- Ge3N4 (P31c): PBEsol lattice constant a 8.230 Å, lattice constant c 5.951 Å, density 5.212 g/cm³, mean distance to the nearest neighbour 1.836 Å; vs experimental value: a = 8.202, c = 5.941 Å (α), density = 5.25 g/cm³ (α)
- wurtzite CuH: PBEsol lattice constant a 2.820 Å, lattice constant c 4.484 Å, density 6.942 g/cm³, mean distance to the nearest neighbour 1.711 Å; vs experimental value: a = 2.893, c = 4.614 Å (wurtzite), density = 6.38 g/cm³ (wurtzite (B4))
- ordered Sr<sub>1.5</sub>Ca<sub>0.5</sub>CoO<sub>3</sub> (Cm): PBE+U lattice constant a 13.57 Å, lattice constant b 3.789 Å, lattice constant c 7.055 Å, β of the conventional cell 105.1 °
- Ti4CN3 (Cmmm), +3.6% uniaxial strain along [001]: PBE lattice constant a 5.988 Å, lattice constant b 8.491 Å, lattice constant c 3.125 Å, density 5.130 g/cm³, mean distance to the nearest neighbour 2.120 Å, shortest distance from N to its first shell of neighbours 2.123 Å
- BiSbS<sub>3</sub> (Immm), at a pressure of 2 GPa: r2SCAN+D3(BJ) lattice constant a 4.349 Å, lattice constant b 5.117 Å, lattice constant c 21.06 Å, density 6.052 g/cm³, mean distance to the nearest neighbour 2.637 Å, shortest distance from S to its first shell of neighbours 2.558 Å
- VGeSi (Fdd2), -0.75% axial strain in the [100] direction: r2SCAN lattice constant a 4.605 Å, lattice constant b 8.501 Å, lattice constant c 8.231 Å, density 6.253 g/cm³, mean distance to the nearest neighbour 2.499 Å, shortest distance from Ge to its first shell of neighbours 2.488 Å
- CuGaS2 (P4/mmm), +1% uniaxial strain along [001]: PBEsol lattice constant a 3.521 Å, lattice constant c 4.960 Å, density 5.331 g/cm³, mean distance to the nearest neighbour 2.480 Å, shortest distance from Ga to its first shell of neighbours 2.480 Å, longest distance from Ga to its first shell of neighbours 2.490 Å; vs experimental value: unstrained CuGaS2 (chalcopyrite, I-42d): density = 4.35 g/cm³
- ordered AlP<sub>0.5</sub>Sb<sub>0.375</sub>As<sub>0.125</sub> (R3m): PBEsol lattice constant a 8.131 Å, lattice constant c 20.00 Å, density 3.392 g/cm³, mean distance to the nearest neighbour 2.434 Å, shortest distance from Al to its first shell of neighbours 2.352 Å, longest distance from Al to its first shell of neighbours 2.630 Å
- Zr<sub>2</sub>HfN<sub>3</sub> (P2<sub>1</sub>/m), +1.5% axial strain in the [100] direction: PBE lattice constant a 5.696 Å, lattice constant b 3.222 Å, lattice constant c 7.889 Å, density 9.242 g/cm³, mean distance to the nearest neighbour 2.266 Å, shortest distance from Zr to its first shell of neighbours 2.292 Å
- ordered ZrW<sub>0.5</sub>Mo<sub>0.5</sub>S<sub>4</sub> (Pm): PBE+D3(BJ) lattice constant a 5.859 Å, lattice constant b 3.305 Å, lattice constant c 11.93 Å, density 5.247 g/cm³, mean distance to the nearest neighbour 2.444 Å, β of the conventional cell 100.0 °
- ordered CdS<sub>0.5</sub>Se<sub>0.5</sub> (P4/mmm), +0.8% axial strain in the [001] direction: PBEsol lattice constant a 3.896 Å, lattice constant c 5.577 Å, density 6.588 g/cm³, mean distance to the nearest neighbour 2.755 Å, shortest distance from Se to its first shell of neighbours 2.755 Å, longest distance from Se to its first shell of neighbours 2.789 Å
- ordered Sr<sub>0.5</sub>Ca<sub>0.5</sub>CoO<sub>2</sub> (I4/mmm), biaxially strained by +0.75% in the (110) plane: PBE lattice constant a 5.430 Å, lattice constant c 6.892 Å, density 5.060 g/cm³, mean distance to the nearest neighbour 2.079 Å, shortest distance from Ca to its first shell of neighbours 2.570 Å, longest distance from Ca to its first shell of neighbours 2.589 Å
- Mn2NiP2O8 (P21/c): PBE+U lattice constant a 4.965 Å, lattice constant b 9.536 Å, lattice constant c 8.291 Å, β of the conventional cell 126.2 °
- ordered Si<sub>0.5</sub>Ge<sub>0.25</sub>Sn<sub>0.25</sub> (R3m): PBEsol lattice constant a 4.081 Å, lattice constant c 20.03 Å, density 4.266 g/cm³, mean distance to the nearest neighbour 2.452 Å
- In<sub>2</sub>Sc<sub>2</sub>GaYN<sub>6</sub> (C2), at a pressure of 2 GPa: PBE lattice constant a 5.592 Å, lattice constant b 9.913 Å, lattice constant c 5.579 Å, density 6.338 g/cm³, mean distance to the nearest neighbour 2.194 Å
- Mo<sub>5</sub>W (P2/m), -0.5% axial strain in the [100] direction: PBEsol lattice constant a 2.703 Å, lattice constant b 4.445 Å, lattice constant c 7.687 Å, density 11.93 g/cm³, mean distance to the nearest neighbour 2.703 Å, shortest distance from Mo to its first shell of neighbours 2.703 Å
- InGaSb2 (Cm): LDA lattice constant a 14.73 Å, lattice constant b 4.430 Å, lattice constant c 12.52 Å, density 5.780 g/cm³, mean distance to the nearest neighbour 2.670 Å
- LaHg2 (P6/mmm): PBE lattice constant a 5.092 Å, lattice constant c 3.616 Å, density 11.04 g/cm³, mean distance to the nearest neighbour 3.110 Å; vs experimental value: a = 4.958, c = 3.64 Å (AlB2 type)
- CaKCO<sub>3</sub>F (P-6m2), biaxially strained by +1% in the (0001) plane: r2SCAN lattice constant a 5.137 Å, lattice constant c 4.448 Å, density 2.584 g/cm³, mean distance to the nearest neighbour 1.771 Å, shortest distance from K to its first shell of neighbours 2.784 Å, longest distance from K to its first shell of neighbours 2.966 Å; vs experimental value: unstrained CaKCO3F (P-6m2): a = 5.097, c = 4.455 Å (293 K, diffraction)
- VHf<sub>2</sub> (P-3m1), biaxially strained by +2% in the (0001) plane: PBE lattice constant a 3.206 Å, lattice constant c 13.57 Å, density 11.21 g/cm³, mean distance to the nearest neighbour 2.803 Å, shortest distance from Hf to its first shell of neighbours 2.843 Å, longest distance from Hf to its first shell of neighbours 3.206 Å
- Nb<sub>3</sub>Ta<sub>2</sub>ZrN<sub>6</sub> (Cm), -0.75% axial strain in the [001] direction: PBEsol lattice constant a 12.18 Å, lattice constant b 2.990 Å, lattice constant c 7.501 Å, density 10.66 g/cm³, mean distance to the nearest neighbour 2.175 Å, shortest distance from Nb to its first shell of neighbours 2.173 Å
- MnCoSn2O6 (R3), +1.5% biaxial strain in the (0001) plane: PBE (remark: not the ground state) lattice constant a 5.470 Å, lattice constant c 14.02 Å, density 6.133 g/cm³, mean distance to the nearest neighbour 2.094 Å, shortest distance from O to its first shell of neighbours 2.091 Å, longest distance from O to its first shell of neighbours 2.367 Å
- Ni<sub>4</sub>Mn<sub>8</sub>Y (I4/mmm): PBE lattice constant a 8.513 Å, lattice constant c 4.787 Å
- Pd<sub>2</sub>Co<sub>5</sub>Ni (P3m1), biaxially strained by -3% in the (0001) plane: LDA lattice constant a 2.458 Å, lattice constant c 16.53 Å, density 10.87 g/cm³, mean distance to the nearest neighbour 2.409 Å, shortest distance from Co to its first shell of neighbours 2.382 Å, longest distance from Co to its first shell of neighbours 2.606 Å
- Sn<sub>3</sub>Ge<sub>2</sub>Si (P3m1): PBEsol lattice constant a 4.270 Å, lattice constant c 10.66 Å, density 5.222 g/cm³, mean distance to the nearest neighbour 2.576 Å
- MgSbBiS (P4/nmm), at 3 GPa: r2SCAN lattice constant a 4.595 Å, lattice constant c 9.231 Å, density 6.595 g/cm³, mean distance to the nearest neighbour 2.799 Å, mean distance from the Mg site to its 4 nearest neighbours 2.922 Å
- HfZrTi2Si4 (Pmmm): PBEsol lattice constant a 3.737 Å, lattice constant b 4.435 Å, lattice constant c 7.595 Å, density 6.303 g/cm³, mean distance to the nearest neighbour 2.627 Å
- Sc3InAl2N6 (P3m1), at 6 GPa: PBEsol lattice constant a 3.065 Å, lattice constant c 15.02 Å, density 5.270 g/cm³, mean distance to the nearest neighbour 2.148 Å, shortest distance from Sc to its first shell of neighbours 2.170 Å, longest distance from Sc to its first shell of neighbours 2.195 Å
- NbLi<sub>4</sub>KO<sub>5</sub> (P-1): PBEsol lattice constant a 5.762 Å, lattice constant b 5.891 Å, lattice constant c 8.177 Å, density 3.351 g/cm³, mean distance to the nearest neighbour 1.985 Å, shortest distance from Li to its first shell of neighbours 1.885 Å; vs experimental value: a = 8.169, b = 5.922, c = 5.897 Å (single crystal, X-ray diffraction, on the paper's own axes)
- NbTi<sub>3</sub>N<sub>4</sub> (R-3m): PBEsol lattice constant a 2.995 Å, lattice constant c 59.29 Å, density 6.328 g/cm³, mean distance to the nearest neighbour 2.113 Å, shortest distance from Nb to its first shell of neighbours 2.186 Å, longest distance from Nb to its first shell of neighbours 2.189 Å
- CoNiCuSn (P21/m): PBE lattice constant a 4.713 Å, lattice constant b 4.276 Å, lattice constant c 5.350 Å, density 9.239 g/cm³, mean distance to the nearest neighbour 2.570 Å, β of the conventional cell 91.25 °
- GdOs2As2 (P4/nmm): PBE+U lattice constant a 4.315 Å, lattice constant c 9.807 Å